Computed values

HSE06 run on A-type Y2O3 (space group P-3m1) finished: calculated VBM–CBM gap = 5.75 eV; vs lab value: Y2O3 (Ia-3): band gap 5.6 eV (approximate)
r2SCAN+rVV10 run on wurtzite LiBr (space group P6_3mc) finished: energy of the next band above the CBM at the same k-point, relative to the CBM = 2.05 eV, smallest energy separation to the next band among states near the valence band maximum = 0.00 eV, smallest principal effective mass of holes = 1.04 m0, hole effective mass in the heaviest direction = 3.42 m0, depth of the highest opposite-spin valence state below the valence band maximum = 0.00 eV, VB1–VB2 splitting at the VBM = 0.07 eV
r2SCAN+U run on Zn2FeCr3O8 (space group R-3m) finished: mass density = 5.35 g/cm3, formation energy with respect to competing phases = 1 meV atom⁻¹
r2SCAN+rVV10 run on AuAlS2 (space group P6_3/mmc) finished: magnetic moment = 0.00 μB/atom
r2SCAN run on CuZn3InS5 (space group C222_1) finished: volume per atom = 20.2 Å³ per atom
r2SCAN run on KCl finished: compression modulus = 19 GPa; vs lab value: bulk modulus 17.5 GPa (295 K)
r2SCAN+U run on double perovskite Ca2CrWO6 finished: formation energy per atom = -2.79 eV per atom
r2SCAN run on Ga4SnSb2Te (space group I-42m) finished: compression modulus = 48 GPa
r2SCAN run on RaBa5Ta36O96 (space group C2) finished: volume per atom = 13.2 Å³ per atom
r2SCAN run on (110) AgZnGaSe3 surface (space group Cc) finished: E_surf = 0.41 J/m2
HSE06 run on La2Mn6Rh7TiO24 (space group P1) finished: calculated VBM–CBM gap = 1.27 eV
an optimally tuned hybrid (PBE-based) run on ordered Cd0.5Zn0.5SiAs2 (space group I-4) finished: optimally tuned αSR = 25.6 %, spatial spread of the Wannier orbital on which the hybrid functional is tuned = 3.55 Å²
r2SCAN run on (111) D03 Ta3W surface (space group Fm-3m) finished: E_surf = 3.16 J/m2
r2SCAN+rVV10 run on Cu3Ga3Te4Se2 (space group C2), (501) surface finished: E_surf = 0.53 J/m2
r2SCAN run on MnPd7 (space group Fm-3m) finished: mass density = 11.13 g/cm3, formation energy with respect to competing phases = -1 meV atom⁻¹, cohesive energy per atom = 4.19 eV per atom, total density of states (TDOS) at EF = 1.10 per eV per atom
r2SCAN run on Bi8CuSi7O28 (space group P1) finished: calculated VBM–CBM gap = 0.09 eV
G0W0 from r2SCAN (with r2SCAN's spin-orbit coupling added) run on Al2BiSb (space group I-42d) finished: calculated lowest direct energy gap at the G0W0 level including spin–orbit interaction = 1.06 eV, calculated difference between the direct and fundamental band gaps (G0W0+SOC) = 0.00 eV
r2SCAN run on Cu2ZrSn (space group P6_3/mmc), interstitial nitrogen atom (N_i) finished: binding energy for single-N insertion = 0.55 eV, ΔV_rel(N_i) = 13.7 Å^3, change in total magnetic moment of the cell on adding one N atom = 0.00 μB
r2SCAN run on Lu2Si2O7 (space group P4_32_12) finished: volume per atom = 11.7 Å³ per atom; vs lab value: volume 11.70 Å³/atom (293 K, diffraction)
band alignment in G0W0 (on r2SCAN's bands) run on (110) Ag3Sn2Si3P6 surface (space group I-43m) (remark: a learned potential puts a cut that couldn't be used 0.14 J/m² lower) finished: E_vac − E_VBM at the G0W0 level = 5.49 eV, depth of the G0W0 quasiparticle conduction band edge below the vacuum level = 4.97 eV
r2SCAN run on bcc Hf finished: volume per atom = 22.2 Å³ per atom; vs lab value: Hf (P63/mmc): volume 22.35 Å³/atom (diffraction)
r2SCAN run on Mn5Fe (space group P4/mmm) finished: mass density = 6.59 g/cm3, formation energy with respect to competing phases = 37 meV atom⁻¹, cohesive energy per atom = 3.43 eV per atom, total density of states (TDOS) at EF = 0.75 per eV per atom
BEEF-vdW against the same mixture relaxed again run on V2B3 (space group Cmcm), compare: mixture finished: BEEF-vdW decomposition energy ΔEd (compound minus competing-phase mixture) = 1 meV atom⁻¹
r2SCAN+rVV10 run on SrCdSb (space group C2/m) finished: γ (most stable face and termination) = 0.45 J/m2